1. wurtzite mercuric telluride, -0.75% biaxial strain parallel to (11-20): Stillinger-Weber (force field) (remark: without LO-TO splitting) highest optical phonon frequency at Γ 172 cm^-1; vs measured: HgTe (zinc blende, F-43m): highest zone-centre phonon = 116 cm⁻¹ (film, 1.5 K, resonant Raman scattering)
2. B2 cobalt aluminide (Pm-3m, #221): r²SCAN (remark: without LO-TO splitting) highest optical phonon frequency at Γ 350 cm^-1
3. In2PAs (P-4m2, #115): MACE-MPA-0 (machine-learned potential) (remark: without LO-TO splitting) highest optical phonon frequency at Γ 288 cm^-1
4. GeBi2Te4, 2D slab, in-plane strain: -0.8%, biaxial: MACE-MPA-0 (machine-learned potential) (remark: without LO-TO splitting) highest optical phonon frequency at Γ 192 cm^-1
5. TiTaSi2 (R-3m, #166): GGA-PBE (remark: without LO-TO splitting) highest optical phonon frequency at Γ 380 cm^-1
6. ZrS2 (zirconium(IV) sulfide) (P-3m1, #164): PBE+D3(BJ) (remark: without LO-TO splitting) highest optical phonon frequency at Γ 324 cm^-1; vs measured: highest zone-centre phonon = 332.7 cm⁻¹ (1T trigonal (phase I), powder, Raman scattering)
7. BaPbHf2O6 (Cm, #8): GGA-PBEsol (remark: doubtful: it relaxed to a cell whose proportions differ from the given one's by over 8%; without LO-TO splitting) highest optical phonon frequency at Γ 748 cm^-1
8. Ca2TiMnO6 (P4/mmm, #123): PET-OMat-S (machine-learned potential) (remark: not the ground state; without LO-TO splitting) highest optical phonon frequency at Γ 723 cm^-1
9. LiSbSeTe (P3m1, #156): GGA-PBE (remark: without LO-TO splitting) highest optical phonon frequency at Γ 253 cm^-1
10. Heusler Co2MnSi (Fm-3m): PET-OMat-S (machine-learned potential) (remark: without LO-TO splitting) highest optical phonon frequency at Γ 305 cm^-1
11. YW6P4Cl4 (P-1): PET-MAD-S 1.6 (machine-learned potential) (remark: without LO-TO splitting) highest optical phonon frequency at Γ 403 cm^-1
12. HfSiC2 (Cm): GGA-PBEsol (remark: without LO-TO splitting) highest optical phonon frequency at Γ 852 cm^-1
13. LaHg2 (P6/mmm, #191), -1% biaxial strain parallel to (0001): PET-OMat-S (machine-learned potential) (remark: without LO-TO splitting) highest optical phonon frequency at Γ 114 cm^-1
14. PrRh3C2 (P6/mmm, #191): PET-OMat-S (machine-learned potential) (remark: without LO-TO splitting) highest optical phonon frequency at Γ 476 cm^-1
15. zinc-blende aluminium phosphide, -4.5% uniaxial deformation along [110], cell otherwise fixed: GFN1-xTB (tight binding) (remark: without LO-TO splitting) highest optical phonon frequency at Γ 408 cm^-1; vs measured: unstrained AlP (F-43m): zone-centre TO phonon = 54.6 meV (300 K)
16. Al4PAs3 (R3m): GFN1-xTB (tight binding) (remark: without LO-TO splitting) highest optical phonon frequency at Γ 415 cm^-1
17. Y3Sc2GaN6 (P3m1, #156): PET-OMAD-S (machine-learned potential) (remark: without LO-TO splitting) highest optical phonon frequency at Γ 614 cm^-1
18. Sr2FeVO6 (P4/mmm, #123): PET-OMat-S (machine-learned potential) (remark: without LO-TO splitting) highest optical phonon frequency at Γ 628 cm^-1
19. LiScO2 (lithium scandate) (I41/amd, #141): GGA-PBEsol (remark: without LO-TO splitting) highest optical phonon frequency at Γ 510 cm^-1
20. diamond cubic tin: LAK (remark: without LO-TO splitting) highest optical phonon frequency at Γ 179 cm^-1; vs measured: Sn (alpha (diamond cubic), Fd-3m): highest zone-centre phonon = 196.7 cm⁻¹ (film, 300 K, Raman mapping)
21. In2Ga2AlSb5 (R3m, #160), +1.5% biaxial (0001) strain at constant perpendicular cell length: GGA-PBE (remark: without LO-TO splitting) highest optical phonon frequency at Γ 293 cm^-1
22. InGaAlN3 (P3m1, #156): PET-MAD-S 1.6+D3(BJ) (machine-learned potential) (remark: without LO-TO splitting) highest optical phonon frequency at Γ 774 cm^-1
23. Ga2AlP2As (P3m1): GFN1-xTB (tight binding) (remark: without LO-TO splitting) highest optical phonon frequency at Γ 374 cm^-1
24. Al2SeS (P-6m2, #187): PBE+D3 (remark: without LO-TO splitting) highest optical phonon frequency at Γ 485 cm^-1
25. VH (vanadium monohydride) (Fm-3m, #225), at the lattice parameters of CoH: WC (remark: without LO-TO splitting) highest optical phonon frequency at Γ 1383 cm^-1
26. PdNiGeSi (Pmc21): MACE-MPA-0 (machine-learned potential) (remark: without LO-TO splitting) highest optical phonon frequency at Γ 331 cm^-1
27. K4CdP2 (R-3m, #166): LDA (remark: without LO-TO splitting) highest optical phonon frequency at Γ 356 cm^-1; vs measured: highest zone-centre phonon = 355 cm⁻¹ (powder, far-infrared absorption)
28. ZrSiC2 (P63mc, #186): GGA-PBE (remark: without LO-TO splitting) highest optical phonon frequency at Γ 784 cm^-1
29. Ba2CaZr3O9 (Cmmm, #65): MACE-MPA-0 (machine-learned potential) (remark: without LO-TO splitting) highest optical phonon frequency at Γ 782 cm^-1
30. MoAg (Cmme, #67): SevenNet-l3i5 (machine-learned potential) (remark: doubtful: it relaxed to a cell whose proportions differ from the given one's by over 8%; without LO-TO splitting) highest optical phonon frequency at Γ 206 cm^-1
31. ScAlN2 (P4/mmm, #123): PW91 (remark: without LO-TO splitting) highest optical phonon frequency at Γ 621 cm^-1
32. hexagonal lanthana (P-3m1, #164), +1.5% strain applied along the [1-100] axis: MACE-MPA-0 (machine-learned potential) (remark: without LO-TO splitting) highest optical phonon frequency at Γ 409 cm^-1; vs measured: unstrained La2O3 (P-3m1): highest zone-centre phonon = 408 cm⁻¹ (single crystal, Raman spectroscopy)